Calculated properties

DFT-HSE06 predicts that RbNa2P in #166 (at the lattice parameters of RbNa2As) has a calculated band gap of 0.70 eV. DFT-r2SCAN predicts that B2S3 in Cmc21 (+1% uniaxial strain along [100], other dimensions held) has a mean distance to the nearest neighbour of 1.901 Å, a shortest distance from B to its first shell of neighbours of 1.872 Å and a longest distance from B to its first shell of neighbours of 1.986 Å. DFT-r2SCAN predicts that Ba3SrTa2O9 in P-3m1 (+1% biaxial strain in the (0001) plane) has a volume of 15.7 Å³ per atom. In experiments on unstrained Ba3SrTa2O9 (P63/mmc), the volume is 16.34 Å³/atom (diffraction). DFT-r2SCAN gives SrCa2I6 in P-6 a density of 4.744 g/cm³, a mean distance to the nearest neighbour of 3.377 Å, a lattice constant a of 8.754 Å, a lattice constant c of 4.901 Å, a mean distance from Sr to its 9 nearest neighbours of 3.533 Å and a mean distance from Ca to its 9 nearest neighbours of 3.446 Å. rVV10 gives In2Al2Te3S3 in Cm an energy of formation of -0.54 eV per atom. PET-OMat-S (machine-learned potential) gives Ti2TaBi in #123 (remark: without LO-TO splitting) a top optical phonon of 227 cm⁻¹. DFT-HSE06 predicts that Cd2HgZnTe4 in P3m1 (+4.5% shear strain between [0001] and [11-20]) has a calculated band gap of 0.96 eV. DFT-r2SCAN gives Rb2AsOF5 in #107 (+1% isotropic strain within the (110) plane) (remark: without LO-TO splitting) a top optical phonon of 872 cm⁻¹. PET-MAD-S 1.6 (machine-learned potential) predicts that In2Ga3Al2As7 in R3m has an energy of formation of -0.45 eV per atom. DFT-HSE06 predicts that Mg3Zn2O5 in R-3m (at 6 GPa) has a calculated smallest direct gap of 4.969 eV. DFT-PBEsol predicts that CaLaPd2As2 in P-3m1 (+2.4% uniaxial strain along [11-20]) (remark: doubtful) has an energy relative to the unstrained cell of 3.556 meV/atom. rev-vdW-DF2 predicts that fluorite-type PtAl2 in #225 ([111] axis strained by +2.4%, remaining dimensions unchanged) has a lowest optical phonon at the zone centre (negative if imaginary) of 212.9 cm⁻¹. DFT-PBEsol gives InGa2Al2N5 in #160 a lowest optical phonon at the zone centre (negative if imaginary) of 68.32 cm⁻¹. DFT-r2SCAN gives La2PdSi3 in Pmm2 (+1% biaxial strain in the (001) plane) a volume of 22.3 Å³ per atom. PET-OMat-S+D3(BJ) (machine-learned potential) gives LiYPtPb in #216 a lowest optical phonon at the zone centre (negative if imaginary) of 109.9 cm⁻¹. r²SCAN+D3(BJ) gives RbTaOI2Br2 in #5 a density of 5.319 g/cm³, a mean distance to the nearest neighbour of 2.536 Å, a lattice constant a of 13.93 Å, a lattice constant b of 3.957 Å, a lattice constant c of 8.283 Å and a β of the conventional cell of 107.9 °.